Calculated properties

Crystal  Symmetry  System  Method  Result  measured
brunogeierite (iron(II) orthogermanate)  -  in the unit cell of Co2GeO4  DFT-PBEsol  density of states within about 0.4 eV of the Fermi level 0.437 states/eV per atom; spin polarisation near the Fermi level -98.67 %; largest spin moment on one atom 3.547 μB  Fe2GeO4 (Fd-3m): ordered moment = 3 μB (for Fe, give or take 0.1, in a non-coplanar order with six propagation vectors, by neutron diffraction, on a single crystal)
cubic tungstia  Pm-3m  -  DFT-PBE  transverse speed of sound in a polycrystal 4.311 km/s; elastic Debye temperature 595.2 K  WO3 (phase not stated): Debye temperature = 380 K (1 to 55 K, calorimetric, heat capacity)